First-principles data

Within GGA-PBEsol, Cu7Cd in Fm-3m (+1.5% uniaxial strain along [001]) is found to have a calculated band gap of 0.00 eV.

C6H9N3S2 in P2_1, No. 4 (ε_biax = +3% in the (001) plane, all other strains zero) was studied in DD-r2SCANH, where its calculated band gap equals 4.33 eV.

Ta4IrMg3 in Pmmm, No. 47 (at the lattice parameters of Ta4IrZn3) was studied in r²SCAN, where its calculated band gap equals 0.00 eV.

Within HSE, Si3CS8 in C2, No. 5 is found to have a calculated band gap of 3.37 eV.

When Sr3SiO (Pnma) is measured, the band gap is 0.84 eV (powder, diffuse reflectance). Sr3SiO in Pnma was studied in PBEsol0, where its calculated band gap equals 1.34 eV.

Within r2SCAN+D3(BJ)-ATM+SOC, In4BiS3 in I4/mmm (at 6 GPa) is found to have a calculated band gap of 0.00 eV.

Experimentally, unstrained As2Te3 (monoclinic, C2/m) has a band gap of 1.0 eV (0 K). Within r2SCAN+rVV10, alpha-arsenic telluride in C2/m, No. 12 (uniaxial [001] strain of +1%) is found to have a calculated band gap of 0.54 eV.

Li7Mg5Ni4Ag2 in Cm, No. 8 (+1% equibiaxial strain in (001)) was studied in HSEsol, where its calculated band gap equals 0.00 eV.

TeP2 in P-3m1, No. 164 (under 1 GPa pressure) was studied in r2SCAN+D3(BJ), where its calculated band gap equals 0.00 eV.

Within r²SCAN, L12 Fe3Ge (ε_biax = +3% in the (001) plane, all other strains zero) is found to have a calculated band gap of 0.00 eV.

BaCa2NP in P4/mmm, No. 123 was studied in HSE, where its calculated band gap equals 0.49 eV.

As measured, unstrained BaCu2Se2 (Pnma) has a band gap of 1.63 eV (diffuse reflectance). BaCu2Se2 in Pnma, No. 62 (ε_biax = +3% in the (001) plane, all other strains zero) was studied in GLLB-SC, where its calculated band gap equals 1.48 eV.

Within HSE06+D3(BJ), NbW2S3Te3 in Cm, No. 8 (-1.2% equibiaxial strain in (100)) is found to have a calculated band gap of 0.00 eV.

Within r2SCAN+rVV10, Rb2TeAt6 in I4/m is found to have a calculated band gap of 1.36 eV.

CdSn2Zn3O6 in P4mm, No. 99 was studied in HSE, where its calculated band gap equals 0.60 eV.

Cd2SnS2Te in I4/mmm, No. 139 (at the lattice parameters of Pb2SnS2Te) was studied in GGA-PBEsol, where its calculated band gap equals 0.00 eV.

ZrW3 in Immm, No. 71 was studied in GGA-PBEsol, where its calculated band gap equals 0.00 eV.

Within DFT-LDA, C22H17N in C2, No. 5 (under 4 GPa pressure) is found to have a calculated band gap of 2.61 eV.

Within evGW@r2SCAN, SiGe3N4O2 in P1, No. 1 (ε_biax = +4.5% in the (001) plane, all other strains zero) is found to have a calculated band gap of 5.26 eV.

SnCdTe2 in R3m, No. 160 was studied in GGA-PBEsol, where its calculated band gap equals 0.47 eV.

Tl3GaAlSb5 in Imm2 (+0.8% biaxial strain in the (010) plane) was studied in OFR2, where its calculated band gap equals 0.00 eV.

Within BLYP, Ti5Ir in P4/mmm is found to have a calculated band gap of 0.00 eV.

Li2MnSiSe4 in I-42m, No. 121 was studied in r2SCANh, where its calculated band gap equals 2.85 eV.

Within r²SCAN, Y3MnAl3SiGe in P-6 (spins ferromagnetic) is found to have a calculated band gap of 0.00 eV.